First-principles data

MS2 gives the alpha-quartz silica (0001) surface (space group P3221) (9.1 Å slab) a computed band gap of 4.1 eV. When bulk SiO2 (quartz, P3121) is measured, the band gap is 9.0 eV (approximate).
HSE06@PBE predicts that the (11-20) surface of GaAl3N4 (space group P3m1) (4.7 Å film) has an ionization potential (IP) of 6.3 eV.
DFT-PBEsol predicts that the AgLiF2 (11-20) surface (space group P63/mmc) (5.9 Å slab) has an ionization potential (IP) of 6.2 eV.
PET-OMat-S (machine-learned potential) predicts that a neutral Se-on-Te antisite (site 2 of 3) in WMoSeTe3 (space group P3m1) (24-atom cell, from the pure elements) (remark: doubtful: it includes the strain energy of another functional's geometry) has a formation energy E_f of -0.6 eV.
vdW-DF-cx gives the ReMo2 (100) surface (space group Fmmm) (6.2 Å slab) an electronic DOS in a window of about ±0.2 eV centered on the Fermi energy of 0.628 states/eV per atom.
DFT-r2SCAN gives the neutral point defect Va_O (4-fold site) in zirconium dioxide (ZrO2) (space group Pca21) (Zr-rich environment, 24 atoms per supercell) a formation energy E_f of 0.7 eV.
DFT-PBE predicts that pyrite titanium dioxide has a volume of 10 Å3/atom. Measurements on TiO2 (P42/mnm) find a volume of 10.41 Å³/atom (diffraction).
DFT-PBE gives the hexagonal cadmium telluride (10-10) surface (12.1 Å slab) an ionization potential (IP) of 5.3 eV. In experiments on CdTe (F-43m), the ionisation energy is 5.8 eV.
DFT-PBEsol predicts that the hexagonal tungsten mononitride (11-20) surface (space group P-6m2) (10.0 Å slab) (remark: doubtful: it includes the strain energy of another functional's geometry) has an E_surf of 2.4 J/m².
DFT-r2SCAN predicts that Hg4SeS3 (space group P-43m) (remark: doubtful: it includes the strain energy of another functional's geometry) has a mixing energy relative to HgS and HgSe in the F-43m structure of 3.717 meV atom⁻¹.
DFT-PBE gives the monoclinic YLiO2 (010) surface (12.2 Å slab) a computed band gap of 3.1 eV.
DFT-PBEsol predicts that SnFe3 (space group Fm-3m) (remark: without LO-TO splitting) has a highest Γ-point phonon frequency of 256 cm-1.
PET-OMat-S (machine-learned potential) predicts that AlInPSb (space group P3m1) has a K_0 of 48 GPa.
r2SCAN+rVV10 predicts that a 2D form of Sb2SeTe2 (space group R3m) (3 ML) (remark: doubtful) has an electron affinity (EA) of 4.0 eV.
DFT-PBE predicts that Gd3Sc4InO12 (space group P3m1) has a largest local magnetic moment (spin contribution) of 6.737 μB.
DFT (LDA) gives 3C-silicon carbide a volume of 10 Å3/atom. When it is measured, the volume is 10.35 Å³/atom (diffraction).